Calculated properties

pyrochlore Lu2Ir2O7, neutral Lu antisite on the Ir site (Lu(Ir)), 44-atom cell; DFT (r2SCAN); mean outward shift of the defect site's first shell of neighbours: 0.163 Å; largest shift of a host atom: 0.200 Å
Sc2Pt5Zn (Pbam), (100) slab, 8.3 Å film; DFT (r2SCAN); work function: 3.98 eV
Mg2TiIr5B2 (P4/mbm), Cu-for-Ir substitution (Cu(Ir)) (4-fold site), 1 in 20; DFT (r2SCAN); density of states within about 0.4 eV of the Fermi level: 0.217 states/eV per atom
Hf2TlC MAX phase, B-for-C substitution (B(C)), 1 in 8; hybrid DFT (HSE06) (remark: doubtful: it includes the strain energy of another functional's geometry); substitution energy: 1.03 eV
LaYS2 (R-3m), (11-20) slab, 3.9 Å film; r2SCAN+SOC (remark: doubtful: it includes the strain energy of another functional's geometry); surface energy: 1.12 J/m2
HfO2 (Pca21), Ca substituting for Hf, 1 in 8; hybrid DFT (HSE06); calculated widest gap near the Fermi level: 3.811 eV; calculated gap between filled and empty levels: 1.694 eV; net spin moment of the cell: 2 μB; largest spin moment on one atom: 0.580 μB; vs experimental value: undoped HfO2 (monoclinic, P21/c): band gap = 5.7 eV
Ga5Al3Sb8 (Pm), Zn substituting for Al (site 2 of 2), 1 in 6; DFT (LDA); calculated widest gap near the Fermi level: 0.250 eV; calculated gap between filled and empty levels: 0.000 eV
α-NiMoO4 (C2/m); DFT (r2SCAN); largest spin moment on one atom: 1.649 μB; vs experimental value: ordered moment = 1.62 μB (for Ni, 1.5 K, neutron powder diffraction)
CrMn2C (Cmcm), neutral O interstitial defect (O(i)), 24-atom cell; revTPSS; density of states within about 0.4 eV of the Fermi level: 0.910 states/eV per atom
NaLiV2Se3S (C2/m); MACE-MPA-0 (machine-learned potential); energy of mixing from NaLiV2S4 and NaLiV2Se4 in the P-3m1 structure: 11.28 meV/atom
Ba2Ta2O7 (C2/m); hybrid DFT (HSE06); volume: 20.6 Å³/atom
FeIr2Rh (I-4m2), (100) surface, 7.5 Å film; DFT (r2SCAN); work function: 5.01 eV
PtCoRh4Al6 (Amm2); hybrid DFT (HSE06); density of states within about 0.4 eV of the Fermi level: 0.231 states/eV per atom
Ni4Zn (R-3m); DFT-PBEsol (remark: doubtful); net moment: 0.37 μB/atom
FeCoNi3 (R3m), (11-20) slab, 4.9 Å film; MEAM (force field); surface energy: 2.08 J/m2
Sr2Au4ZnAl3 (P-4m2), Ag-for-Au substitution (Ag(Au)) (site 2 of 3), 25% Ag; DFT (LDA); density of states within about 0.4 eV of the Fermi level: 0.510 states/eV per atom
Ni3Si (I4/mmm), (100) surface, 7.0 Å film; HSE03; work function: 4.74 eV
RuIr3Si2 (Pmc21), Fe-for-Ir substitution (Fe(Ir)) (next to 6 Ir, 2 Ru and 5 Si), 1 in 12; r2SCAN+rVV10 (remark: doubtful: it includes the strain energy of another functional's geometry); substitution energy: 0.53 eV
Nb8Cu (Fmmm); DFT-PBEsol; density of states within about 0.4 eV of the Fermi level: 1.035 states/eV per atom
eulytine (Bi4Si3O12), Cu-for-Si substitution (Cu(Si)), 1 in 6; DFT-PBEsol; net spin moment of the cell: 0.999 μB; largest spin moment on one atom: 0.129 μB
BaY3Ru (P63/mmc), neutral Ba monovacancy (V(Ba)), 30-atom cell, from the pure elements; rMS-RPBEl (remark: doubtful: it includes the strain energy of another functional's geometry); defect formation energy: 1.36 eV
TiGe (Cmcm), (001) surface, 16.5 Å film; GAM (remark: doubtful: it includes the strain energy of another functional's geometry); surface energy: 1.51 J/m2
FeCo7Ni2 (P3m1), Zn-for-Co substitution (Zn(Co)) (site 3 of 7), 14.3% Zn; PBEsol+DMFT; largest lasting moment of a d shell in the paramagnet: 1.592 μB; largest instantaneous moment of a d shell: 2.301 μB
RuFeSi (Cmcm), (100) slab, 5.7 Å film; rVV10+SOC; net moment: 0.80 μB/atom
Co2PtPdSi2 (P4mm), neutral Si monovacancy (V(Si)) (next to 4 Co, 1 Pd and 4 Pt), 24-atom cell; optPBE-vdW; density of states within about 0.4 eV of the Fermi level: 0.887 states/eV per atom; spin polarisation near the Fermi level: -26.95 %; net spin moment of the cell: 4.968 μB; largest spin moment on one atom: 1.235 μB
Ti2HfNb2C5 (R3m); r2SCAN+SOC; density of states within about 0.4 eV of the Fermi level: 0.255 states/eV per atom
La6Pd3PtGe4 (C2); DFT-PBEsol; volume: 24.5 Å³/atom
LiAg3Bi4Zr2O8Se4 (C222); DFT-PBEsol (remark: doubtful); hole mass (harmonic mean over directions): 0.559 m_e
Hf5S6Se4 (C2/m), sheet, 1 layer; rVV10; cleavage energy: 0.38 J/m2
Sr3PtSn3 (P-1), neutral Sr monovacancy (V(Sr)) (15-fold site), 28-atom cell; DFT-PBEsol; density of states within about 0.4 eV of the Fermi level: 0.491 states/eV per atom
PtS (P42/m), Cu-for-Pt substitution (Cu(Pt)) (site 2 of 3), 1 in 16; hybrid DFT (HSE06) (remark: doubtful: it includes the strain energy of another functional's geometry); substitution energy: 1.21 eV
La4Ag3Sn (I4/mmm), Bi-for-Sn substitution (Bi(Sn)), 1 in 4; DFT-PBEsol; substitution energy: -0.14 eV